Benchmark for C6H6ClN5 (P21)

Volume: calculated: r2SCAN+rVV10 10.6 Å³/atom | measured: 11.12 Å³/atom (298 K, diffraction)